Computed values

With r2SCAN+rVV10, we obtain for cinnabar-type mercuric selenide a computed min. direct gap of 1.08 eV. In the lab, HgSe (F-43m) shows a band gap of 0.0 eV (zero-gap material).
Calculations on Cu2 S2 Si1 Te1 [Cmc2_1] with HSE yield a computed min. direct gap of 2.15 eV and a computed band gap with SOC of 1.71 eV.
With HSE, we obtain for O14 Tl3 V5 [P31m] a computed min. direct gap of 2.95 eV and a computed band gap with SOC of 2.91 eV.
With HSE, we obtain for Fe-langasite Ba3Fe3SbSi2O14 a computed min. direct gap of 4.34 eV, a ρ of 4.89 g/cm3 and a signed distance to the hull of all other phases (positive above) of -17 meV per atom.
Calculations on Ba3Bi2RuO9 [P-1] with HSE yield a computed min. direct gap of 1.32 eV.
Calculations on ordered In0.25Ga0.75Se [Pm] with HSE yield a computed min. direct gap of 1.68 eV and a computed band gap with SOC of 1.65 eV.
With r2SCANh, we obtain for Cu1 Mn6 O24 P7 [P2_1/m] a computed min. direct gap of 4.40 eV, a ρ of 3.62 g/cm3 and a signed distance to the hull of all other phases (positive above) of 19 meV per atom.
Calculations on Ba2 Nd1 O11 V3 [P2_1/c] with HSE (remark: 4f levels left out) yield a computed min. direct gap of 5.23 eV.
With HSE, we obtain for Cd1 Mg2 O3 [P-3m1] a computed min. direct gap of 3.81 eV.
Calculations on O24 P6 Ti3 W1 [R3] with HSE yield a computed min. direct gap of 3.99 eV.
With HSE, we obtain for SrCaSn [Pnma] a computed min. direct gap of 0.61 eV.
With HSE, we obtain for Li2BaSnTe4 [I-42m] a computed min. direct gap of 1.22 eV and a computed band gap with SOC of 1.21 eV.
With r2SCAN0, we obtain for β-magnesium molybdate [C2/m] a computed min. direct gap of 6.52 eV, a computed band gap with SOC of 6.46 eV, a ρ of 3.88 g/cm3 and a signed distance to the hull of all other phases (positive above) of -45 meV per atom. Measurements on it find an optical gap of 4.97 eV (the energy at which the edge's Urbach tails converge, from 100 to 500 K, by optical absorption, on a single crystal).
With HSE, we obtain for Bi1 S1 Sb1 Te2 [R3m] a computed min. direct gap of 0.54 eV.
Calculations on CuGa3As2Te2 [P-4m2] with HSE yield a computed min. direct gap of 0.93 eV and a computed band gap with SOC of 0.76 eV.
With HSE, we obtain for NdGaO3 [Pnma] (remark: 4f levels left out) a computed min. direct gap of 5.68 eV and a computed band gap with SOC of 5.59 eV. As measured, it has a smallest direct gap of 6.29 eV (generalized ellipsometry) and a band gap of 3.8 eV (single crystal).
Calculations on Ag2HgSnTe3S [Cm] with HSE06+D3 yield a computed min. direct gap of 0.62 eV, a computed band gap with SOC of 0.46 eV, a ρ of 6.66 g/cm3 and a signed distance to the hull of all other phases (positive above) of 67 meV per atom.
Calculations on Li4Ca3P4 [Immm] with HSE yield a computed min. direct gap of 0.80 eV, a ρ of 2.32 g/cm3 and a signed distance to the hull of all other phases (positive above) of -1 meV per atom.
Calculations on Ag2 S3 Sn1 Te1 Zn1 [Cm] with HSE yield a computed min. direct gap of 0.91 eV.
With HSE, we obtain for Ag2 As1 Cu1 Se4 [I-42m] a computed min. direct gap of 0.05 eV and a computed band gap with SOC of 0.00 eV.
Calculations on In2 O7 Ti2 [Fd-3m] with HSE yield a computed min. direct gap of 2.28 eV, a ρ of 5.96 g/cm3 and a signed distance to the hull of all other phases (positive above) of 126 meV per atom.
Calculations on Ca1 F6 Mg2 [P-31m] with HSE yield a computed min. direct gap of 9.64 eV.
With HSE, we obtain for AgIrF6 [R-3] a computed min. direct gap of 1.39 eV.
With HSE, we obtain for Cs2NiAs2 [Cmcm] a computed min. direct gap of 1.82 eV and a computed band gap with SOC of 1.57 eV.